First-principles data

Formula  Symmetry  Case  Functional  Result  measured
PtAl₇  Pmmm  -  WC  density of states within about 0.2 eV of the Fermi energy 0.332 states/eV per atom  -
SnGe₃S₂Se₂  Pm  -2.4% [010] uniaxial strain  rev-vdW-DF2  average volume per atom 23.1 Å^3/atom  -
WMoS₂Se₂  P3m1  -  PBEsol  theoretical energy band gap 0.68 eV  WMoS2Se2 (alloy, P63/mmc): optical gap = 1.74 eV (nanostructure, UV-Vis absorbance)
VW₃Ge₂Si₆  Cm  (100)-plane biaxial strain: +2%, cell clamped out of plane  PBEsol  mean nearest-neighbor separation 2.603 angstrom; shortest Ge–X distance (X in the first shell) 2.586 angstrom; maximum first-shell bond length around germanium 2.741 angstrom  -
YScInN3  P3m1  -1.6% biaxial strain in the (10-10) plane  PBE0  theoretical minimum vertical band gap 3.857 eV  -
hexagonal Co2Ge  P63/mmc  at 6 GPa  PET-MAD-S 1.6 (machine-learned potential)  average volume per atom 10.8 Å^3/atom  -
Zr₃Ge₃N₈  C2  ε_biax = +0.5% in the (100) plane  LDA  theoretical minimum vertical band gap 1.504 eV  -
hexagonal ReB2  P63/mmc  at 6 GPa  PW91  density of states within about 0.2 eV of the Fermi energy 0.209 states/eV per atom  -